Computed values

formula & symmetry & functional & remark & volume [Å³/atom] & experimental value \\
\hline
Al$_3$PAs$_2$ & I$\bar{4}$m2 & GGA-PBEsol & - & 22.1 & - \\
Ti$_3$CN$_2$ & I4/mmm & PET-OMAD-S (machine-learned potential) & - & 9.5 & - \\
Li$_3$In & I4/mmm & GGA-PBE & - & 18.5 & - \\
Y$_2$SbNbO$_8$ & C2 & GGA-PBEsol & - & 12.2 & - \\
HfTiSn$_2$S$_8$ & C2/m & GGA-PBEsol & - & 22.0 & - \\
CuIr & P4/mmm & PET-OMat-S (machine-learned potential) & - & 13.4 & - \\
NbWMo$_2$O$_8$ & P1 & PBE+D3(BJ) & - & 11.6 & - \\
ordered Ga$_{0.8}$Al$_{0.2}$As & Cm & PET-OMat-S (machine-learned potential) & - & 23.8 & - \\
MoCoNiSi$_6$ & I4mm & MACE-MPA-0 (machine-learned potential) & - & 13.8 & - \\
Sn$_3$S$_2$Se$_4$ & R3 & PBE+D3(BJ) & - & 24.5 & - \\
GaAlGeO$_5$ & Pc & GGA-PBE & - & 12.3 & - \\
hexagonal Laves phase NbFe$_2$ & - & GGA-PBEsol & doubtful & 12.4 & - \\
K$_3$NaBa$_2$Sn$_2$O$_8$ & P1 & MACE-MPA-0 (machine-learned potential) & - & 17.9 & - \\
Ge$_2$BiSbTeSe$_4$ & Cm & GGA-PBE & - & 29.7 & - \\
TiTe$_2$ & C2/m & PBE+D3(BJ) & - & 25.1 & TiTe2 (P-3m1): volume = 26.76 Å³/atom (diffraction) \\
TaSSe & R3m & PBE+D3(BJ) & - & 19.9 & - \\
zinc-blende InSb & F-43m & PET-OMAD-S (machine-learned potential) & - & 34.6 & volume = 34.12 Å³/atom (diffraction) \\
Cd$_2$Al$_3$GaSe$_8$ & C2 & PET-OMat-S+D3(BJ) (machine-learned potential) & - & 25.4 & - \\
InGaNAs & P3m1 & PET-OMat-S (machine-learned potential) & - & 19.5 & - \\
Na$_3$LiNb$_4$O$_{12}$ & R3 & GGA-PBE & - & 12.8 & - \\
SnSeS & Imma & DFT-LDA & - & 23.9 & - \\
MoSeTe & P$\bar{3}$m1 & rev-vdW-DF2 & - & 22.9 & - \\
delafossite CuScO$_2$ & R$\bar{3}$m & MACE-MPA-0 (machine-learned potential) & - & 13.1 & volume = 12.75 Å³/atom (diffraction) \\
ordered Sn$_{0.5}$Si$_{0.5}$O$_2$ & C2 & PBE+D3(BJ) & - & 17.4 & - \\